Computed values

[DFT (LDA)] VWS2Se2 (P-6m2): net spin moment = 0.1 μ_B/atom
[DFT-PBEsol] In2AlGaO6 (R3), (0001)-plane biaxial strain: +0.8%: volume per atom = 11 A^3/atom
[DFT-r2SCAN] MoReS3Se (P3m1): net spin moment = 0.1 μ_B/atom
[DFT-r2SCAN] In4V2O7 (P-3m1): volume per atom = 17 A^3/atom
[PBE+D3(BJ)] ordered MoS1.5Se0.5 (P3m1): volume per atom = 18 A^3/atom
[DFT-PBE] ZnTe (F-43m): ν (Hill average) = 0.278, speed of sound (longitudinal, polycrystalline) = 3.647 km s⁻¹, S-wave velocity of the polycrystalline material = 2.023 km s⁻¹, ΘD (elastic) = 217.0 K; vs lab value: Poisson's ratio = 0.31, longitudinal speed of sound = 3.8 km/s (298 K), Debye temperature = 223 K
[PET-MAD-S 1.6 (machine-learned potential)] ZrWMo2N4 (P2/m), (010)-plane biaxial strain: -1%: volume per atom = 10 A^3/atom
[PET-MAD-S 1.6+D3(BJ) (machine-learned potential)] wolframite-type ScTaO4: volume per atom = 12 A^3/atom
[WC] Hf2TaTiO8 (Pmm2): net spin moment = 0.1 μ_B/atom
[vdW-DF-cx] MgZn2Sn3O6 (P4mm): mean density of states in a window of roughly ±0.4 eV centred on EF = 0.090 states/eV per atom
[DFT (LDA)] SnSi2C3 (I-4m2), -1.2% biaxial strain in the (001) plane: calculated min. direct gap = 1.910 eV
[DFT-PBE] ZnSnN2 (P-6m2): theoretical density = 6.640 g/cm³, average nearest-neighbour interatomic distance = 2.120 angstrom, lattice constant a = 3.672 angstrom, unit-cell parameter c = 4.543 angstrom, average distance from the Sn site to its 5 nearest neighbors = 2.181 angstrom
[DFT-PBE] SrAl2HfO6 (P4/mmm): volume per atom = 10 A^3/atom
[PBE+D3] Mg3N2O8 (P21/c), uniaxial strain ε = -2% along [001]: hole effective mass (harmonic mean over directions) = 6.377 mₑ
[DFT-PBE] Te (Pm-3m): volume per atom = 33 A^3/atom; vs lab value: Te (P3121): volume = 34.00 Å³/atom (diffraction)
[DFT-PBEsol] PbSc2NbO6 (R32): volume per atom = 13 A^3/atom